Calculated properties

Within PET-OMat-S (machine-learned potential), the point defect v_In[0] in Al3GaIn2Sb6 (Pmm2, #25) (48-atom cell, from the pure elements) is found to have a formation energy of 2.0 eV.
ZnHg4S5 (I-4m2, #119) was studied in PBEsol, where its shear modulus (Hill average) equals 18.04 GPa, its Young's modulus (Hill average) equals 49.48 GPa, its elastic constant C11 equals 92.96 GPa, its elastic constant C12 equals 40.26 GPa, its elastic constant C13 equals 58.02 GPa and its elastic constant C33 equals 79.75 GPa.
The (10-10) surface of IrCu3 (P63/mmc) (13.4 Å film) was studied in HISS (remark: doubtful: it includes the strain energy of another functional's geometry), where its surface energy equals 2.1 J/m2.
Within PBEsol, the (010) surface of CsK2CdF5 (Immm) (9.6 Å film) is found to have a surface energy of 0.5 J/m2.
The point defect In_Pb (next to 6 Se) in Pb5Se2Te3 (C2/m, #12) (1 in 15) was studied in LDA (remark: doubtful: it includes the strain energy of another functional's geometry), where its substitution energy equals 0.5 eV.
Se substituting for S (site 1 of 3) in Ag2CdSiS4 (Pmn21) (1 in 16) was studied in PBEsol+D3(BJ), where its calculated widest gap near the Fermi level equals 0.884 eV and its calculated gap between filled and empty levels equals 0.884 eV. As measured, undoped Ag2CdSiS4 (Pmn21) has a band gap of 2.56 eV (powder, diffuse reflectance).
CuSbS(010) surface (Pnma, #62) (4.0 Å film) was studied in PBEsol+D3(BJ) (remark: doubtful: it includes the strain energy of another functional's geometry), where its surface energy equals 0.8 J/m2.
Within r²SCAN, O substituting for N (next to 5 Ti and 1 Zr) in ZrTi2Nb2N5 (I4mm) (1 in 25) (remark: doubtful) is found to have a substitution energy of -1.5 eV.
Within PBEsol, MgCaSi2P4(100) surface (I-4, #82) (6.3 Å film) (remark: doubtful: the gap is so narrow that the bands may be crossed or inverted) is found to have a calculated band gap of 0.1 eV.
Within HISS, CuRuNb(110) surface (I4mm, #107) (6.8 Å film) is found to have a calculated band gap of 0.0 eV.
Within r²SCAN, PtMg4Si2(11-20) surface (R-3m, #166) (6.6 Å film) is found to have a density of states within about 0.2 eV of the Fermi level of 0.392 states/eV per atom.
A (110) film of PtRu3GeSi3 (about 11 Å thick) was studied in PBEsol, where its work function equals 4.9 eV.
PtRuP (F-43m, #216) was studied in HSE06 (remark: doubtful: it includes the strain energy of another functional's geometry), where its formation energy equals -0.7 eV/atom.
Within PET-MAD-S 1.6 (machine-learned potential), a neutral Nb vacancy in TiNbZn2 (P4/mmm) (32-atom cell, from the pure elements) is found to have a formation energy of 1.8 eV.
Ga3In3P4As2 (P1, #1) was studied in mBJ, where its calculated widest gap near the Fermi level equals 1.040 eV and its calculated gap between filled and empty levels equals 1.040 eV.
Within B3LYP+SOC, a neutral Cd-on-Pb antisite (site 3 of 4) in Pb4Cd3S7 (Cm) (42-atom cell) is found to have a calculated widest gap near the Fermi level of 1.626 eV and a calculated gap between filled and empty levels of 1.626 eV.